DFT-PBEsol gives NbMoSi (space group Pnma, #62) a volume of 15 Å^3/atom.

DFT-PBEsol predicts that Mg3RhAg2 (space group P-3m1, #164) has a volume of 16 Å^3/atom.

SevenNet-l3i5 (machine-learned potential) predicts that Bi2S2Te (space group Fmmm, #69) has a volume of 28 Å^3/atom.

DFT-PBEsol predicts that Ti4CuBi2 (space group I4/mcm, #140) has a volume of 19 Å^3/atom.

optPBE-vdW predicts that delafossite copper scandium oxide (space group R-3m, #166) has a volume of 13 Å^3/atom. Experiment gives it a volume of 12.75 Å³/atom (diffraction).

DFT-PBEsol predicts that ZrNbMn4 (space group P-3m1, #164) has a volume of 13 Å^3/atom.

HISS gives KLi2AgI4 (space group Aem2, #39) a volume of 39 Å^3/atom.

DFT-r2SCAN gives ordered KHf0.25Ti0.75S2 (space group R-3m, #166) a volume of 21 Å^3/atom.

PET-OMat-S (machine-learned potential) predicts that SrCaAu3Ag (space group C2, #5) has a volume of 25 Å^3/atom.

DFT-HSE06 gives Y2GaGe2 (space group C2/m) a volume of 21 Å^3/atom.

DFT-HSE06 predicts that PbCd2ZnSe4 (space group Cm, #8) has a volume of 29 Å^3/atom.

DFT-r2SCAN gives Pt4ZnAu3 (space group Fmm2, #42) a volume of 16 Å^3/atom.

DFT-PBEsol predicts that PdCo2Ge2 (space group P4/mbm) has a volume of 13 Å^3/atom.

SevenNet-l3i5 (machine-learned potential) predicts that LaSeCl (space group Pnma, #62) has a volume of 26 Å^3/atom.

DFT-r2SCAN predicts that RuCu8 (space group I4/mmm, #139) has a volume of 12 Å^3/atom.

DFT-r2SCAN gives infinite-layer SrCuO2 (space group P4/mmm) a volume of 13 Å^3/atom.

vdW-DF gives TiV2Mn (space group Immm, #71) a volume of 14 Å^3/atom.

SevenNet-l3i5+D3(BJ) (machine-learned potential) predicts that Cu4LaSb3O4S2Se2 (space group I4mm) has a volume of 16 Å^3/atom.

DFT-r2SCAN predicts that lithium peroxide (space group C2/m, #12) has a volume of 9 Å^3/atom. Measurements on LiO (P63/mmc) find a volume of 8.37 Å³/atom (diffraction).

DFT-HSE06 predicts that TlCuBiCl6 (space group C2) has a volume of 32 Å^3/atom.

DFT-PBEsol gives HfTaNb (space group I4mm, #107) a volume of 19 Å^3/atom.

r2SCAN+rVV10 predicts that BaCdCr2O8 (space group I-4m2, #119) has a volume of 15 Å^3/atom.

DFT-r2SCAN predicts that AgCuIn2Bi2 (space group F222, #22) has a volume of 24 Å^3/atom.

DFT-HSE06 gives ordered NaSbSe0.5S1.5 (space group Pm, #6) a volume of 24 Å^3/atom.

PET-OMAD-S (machine-learned potential) predicts that Ag2HgGeS3Te (space group Cm, #8) has a volume of 24 Å^3/atom.

DFT-PBEsol predicts that Lu6Zn5Si (space group Cmmm, #65) has a volume of 20 Å^3/atom.

SevenNet-l3i5 (machine-learned potential) gives ordered AgTa0.25Nb0.75O3 (space group Im-3m, #229) a volume of 13 Å^3/atom.

DFT-PBEsol gives BaSr2Mg3O6 (space group C2, #5) a volume of 16 Å^3/atom.

DFT-r2SCAN predicts that V3W6Cr2 (space group C2/m, #12) has a volume of 14 Å^3/atom.

r2SCAN+D4 predicts that barium triselenide (space group Cmcm, #63) has a volume of 34 Å^3/atom. Experimentally, BaSe3 (P-421m) has a volume of 28.15 Å³/atom (diffraction).

DFT-r2SCAN predicts that Hf4C2SO (space group C2/m) has a volume of 13 Å^3/atom.

MACE-MPA-0 (machine-learned potential) gives Cs2CdGeS3O (space group P1, #1) a volume of 30 Å^3/atom.